compound & symmetry & measured & functional & average volume per atom [Å³ per atom] \\
\hline
Al6CuLa2Si4 & R-3m, no. 166 & - & PET-OMAD-S (machine-learned potential) & 20 \\
ThPo2Br2 & C2/m, no. 12 & - & PET-MAD-S 1.6 (machine-learned potential) & 36 \\
Cr2C & I4/mcm, no. 140 & - & r²SCAN & 9 \\
ZrGe3S2Se6 & P1, no. 1 & - & rev-vdW-DF2 & 23 \\
ordered CdSn0.5Ge0.5As2 & I-42m, no. 121 & - & PET-OMat-S (machine-learned potential) & 28 \\
D019 Ir3Mo & - & volume = 14.29 Å³/atom (diffraction) & PET-MAD-S 1.6 (machine-learned potential) & 14 \\
NiCoRu6W8 & Cmmm, no. 65 & - & GGA-PBEsol & 14 \\
BaSr2CaSb2O & I4mm & - & r²SCAN & 31 \\
CuPtNi7 & Fmm2, no. 42 & - & r²SCAN & 11 \\
BiSbGe2O7 & C2 & - & SevenNet-l3i5 (machine-learned potential) & 15 \\
CaBiO2Cl & P21/m & - & MACE-MPA-0 (machine-learned potential) & 20 \\
TaMo10 & C2/m & - & r²SCAN & 16 \\